At the r²SCAN level, PaUTiO6 (space group Pc) shows a ρ_calc of 9.01 g cm⁻³, a signed distance to the hull of all other phases (positive above) of 26 meV atom⁻¹, a cohesive energy of 7.34 eV/atom and a total DOS at the Fermi energy of 0.17 per eV per atom. According to r²SCAN+rVV10, Tl2PtI4Cl2 (space group P21/c) has a cell volume per atom of 32.7 Å³ per atom. At the HSE level, the K-Mg-Zn-Sn compound K4MgZnSn2 (space group Pmma) shows a calculated band-gap energy of 0.00 eV. At the GGA-PBE level, Cs5FeO3I (space group Amm2) shows a largest local moment of 2.95 Bohr magnetons, a μ0M of 0.00 T and an energy by which FM order is favored over the best competing order of -1 meV per magnetic atom. At the r²SCAN+U level, La2CoVO6 (lanthanum cobalt vanadium oxide) (space group P-1) shows a ρ_calc of 6.65 g cm⁻³ and a signed distance to the hull of all other phases (positive above) of 4 meV atom⁻¹. Experiment gives MnFe2O4 (Fd-3m) a band gap of 1.5 eV (nanostructure, 6 nm, diffuse reflectance). At the r²SCAN level, MnFe2O4 (manganese iron oxide) (space group Cm) shows a calculated band-gap energy of 0.00 eV. According to r²SCAN, LiBaBr3 (lithium barium bromide) (space group Cmcm) has a formation energy per atom of -2.20 eV/atom. According to r²SCAN+U, BeCoTe2O6 (space group P21) has a calculated minimum vertical gap between the valence and conduction bands of 3.10 eV. At the r²SCAN level, Cs2Mn3S4 (cesium manganese sulfide) (space group C222) shows a largest local moment of 4.11 Bohr magnetons, a μ0M of 0.25 T and an energy by which FM order is favored over the best competing order of -346 meV per magnetic atom. At the r²SCAN+rVV10 level, CuAlGe2P4 (space group I-4) shows a cell volume per atom of 19.3 Å³ per atom. According to r²SCAN, IrTeBr (space group P-3m1) has a cell volume per atom of 26.9 Å³ per atom. At the r²SCAN+U level, orthorhombic Nd2NiO4 (space group Cmce) shows a maximal altermagnetic spin-splitting energy of 0.10 eV, an average AM spin splitting of 0.013 eV and an altermagnetic (AM) stabilisation energy ΔE = min(E_non-AM) − min(EAM) of -0.1 meV per magnetic atom. According to r²SCAN+rVV10, Tl4Au3Te4 (thallium gold telluride) (space group P2/m) has a cell volume per atom of 30.5 Å³ per atom. According to r²SCAN, CsAlI4 (space group P212121) has a magnetization M of 0.00 μ_B/atom. At the r²SCAN+rVV10 level, the K-Na-Bi compound KNa5Bi2 (space group P4/mmm) shows a magnetization M of 0.00 μ_B/atom. At the r²SCAN level, Li4Ga3H12(BH4) (space group P2) shows a formation energy per atom of -0.19 eV/atom.